Within OFR2, Ti2ZrNbAs2 (space group Cmcm) is found to have an average volume per atom of 16.7 Å³ per atom. Within r²SCAN+rVV10, Al4Ni2RhIr (space group R-3m) is found to have an average volume per atom of 12.6 Å³ per atom. Mo2W3Ta (space group P4/mmm) was studied in vdW-DF3-opt1, where its average volume per atom equals 15.9 Å³ per atom. Within DFT-HSE06, Sn2CdMgO6 (space group R3) is found to have an average volume per atom of 12.1 Å³ per atom. Within DFT-PBEsol, NaAgN2O4 (space group Fdd2) is found to have an average volume per atom of 14.0 Å³ per atom. As measured, NaAgN2O4 (Fdd2) has a volume of 14.39 Å³/atom (diffraction). BiSnCs (space group Cmc21) was studied in DFT-r2SCAN, where its average volume per atom equals 44.1 Å³ per atom. Within DFT-HSE06, K7RbH2Cl2Br4 (space group Cm) is found to have an average volume per atom of 33.4 Å³ per atom. Within DFT-r2SCAN, Bi3In3Se7S (space group R3m) is found to have an average volume per atom of 30.1 Å³ per atom. Within DFT-PBEsol, AlNi2Hf2Sb (space group I-42d) is found to have an average volume per atom of 17.6 Å³ per atom. Within PET-OMAD-S (machine-learned potential), Sr2SbBr (space group I41/amd) is found to have an average volume per atom of 34.7 Å³ per atom. Within DFT-r2SCAN, Sn4NiPd2 (space group R-3m) is found to have an average volume per atom of 20.2 Å³ per atom. Within DFT-PBEsol, AgCd3Sc8 (space group C2/m) is found to have an average volume per atom of 21.8 Å³ per atom. Ba4La4Sb3As (space group Amm2) was studied in PET-OMat-S (machine-learned potential), where its average volume per atom equals 37.7 Å³ per atom. Within PET-OMAD-S (machine-learned potential), Al3Ag2Sc (space group P6/mmm) is found to have an average volume per atom of 17.6 Å³ per atom. NbTi2Ge2 (space group P4/mbm) was studied in DFT-r2SCAN, where its average volume per atom equals 16.2 Å³ per atom. FeRu2V5 (space group I4/mmm) was studied in DFT-PBEsol, where its average volume per atom equals 12.5 Å³ per atom. Fe5Mn (space group P1) was studied in DFT-HSE06, where its average volume per atom equals 9.7 Å³ per atom. Within PET-OMAD-S (machine-learned potential), CdSn4Te5 (space group I4/m) is found to have an average volume per atom of 30.1 Å³ per atom. Al4PtNiCo10 (space group Imm2) was studied in EAM (force field), where its average volume per atom equals 12.4 Å³ per atom. Within DFT-PBEsol, Ni4PdCoPt2Si4 (space group I4mm) is found to have an average volume per atom of 12.1 Å³ per atom. Within DFT-PBEsol, ordered Hf3Te0.25S0.75 (space group P1) is found to have an average volume per atom of 19.1 Å³ per atom. ordered PbS0.75Se0.25 (space group P21/m) was studied in DFT-PBEsol, where its average volume per atom equals 26.4 Å³ per atom. CoNi2Al4 (space group C2/m) was studied in MACE-MPA-0 (machine-learned potential), where its average volume per atom equals 12.3 Å³ per atom. Au3Sr2 (space group Cmcm) was studied in DFT-PBEsol, where its average volume per atom equals 26.4 Å³ per atom. GaMn2ZrHf3Sb2 (space group Amm2) was studied in DFT-r2SCAN (remark: not the ground state), where its average volume per atom equals 21.0 Å³ per atom. Sn3InAg2Zr2 (space group Fmmm) was studied in PET-OMat-S (machine-learned potential), where its average volume per atom equals 21.6 Å³ per atom. Within DFT-PBEsol, Ca2PdCuAl4 (space group Amm2) is found to have an average volume per atom of 19.0 Å³ per atom. thallium(III) fluoride (TlF3) (space group Pnma) was studied in DFT-HSE06, where its average volume per atom equals 12.9 Å³ per atom. Experiment gives it a volume of 12.25 Å³/atom (diffraction). Zn3Mg2S4O (space group C2) was studied in r²SCANh, where its average volume per atom equals 18.5 Å³ per atom. Cd4SiGe3P4As4 (space group P1) was studied in SevenNet-l3i5 (machine-learned potential), where its average volume per atom equals 24.4 Å³ per atom. Within DFT-PBEsol, Co10WMoTa4 (space group Fmmm) is found to have an average volume per atom of 12.4 Å³ per atom. Y2Ga2S (space group C2/m) was studied in DFT-PBEsol, where its average volume per atom equals 20.4 Å³ per atom.